* CaNb2O6 [Pbcn]: vdW-DF-cx unit cell dimension a 14.974 angstrom, unit-cell edge length b 5.741 angstrom, lattice constant c 5.211 angstrom [measured: a = 14.981, b = 5.749, c = 5.224 Å (powder, X-ray diffraction, on the paper's own axes)]
* orthorhombic LuFeO3 [Pnma], DFT+U geometry obtained with the r2SCAN functional: r2SCAN+U with independent particles and HSE06's gap, where absorption reaches 1 per μm calculated optical band gap 3.72 eV [measured: optical gap = 2.06 eV (orthorhombic perovskite, powder, UV-visible absorbance)]
* monoclinic arsenic tritelluride: r2SCAN+D3 volume per atom 29.2 Å³/atom [measured: volume = 28.47 Å³/atom (diffraction)]
* monoclinic copper germanium sulfide: r2SCAN+rVV10 unit cell dimension a 6.396 angstrom, unit-cell edge length b 11.168 angstrom, lattice constant c 6.415 angstrom, ∠(a, c) 109.03 deg [measured: a = 6.449, b = 11.319, c = 6.428 Å (on the paper's own axes)]
* manganese sesquioxide [Pbca]: PBEsol Mn spin moment 3.13 Bohr magnetons [measured: ordered moment = 3.3 μB (for Mn, 2 K, neutron powder diffraction)]
* Ni3S2 [R32]: vdW-DF3-opt2 Ni spin moment 0.00 Bohr magnetons
* Fe1 Ge1 H6 O6 [P1]: RPBE heat of formation -0.98 eV atom⁻¹
* monoclinic cupric oxide: r2SCAN+rVV10 (remark: the highest polar mode's) zone-center TO phonon frequency 543 cm^-1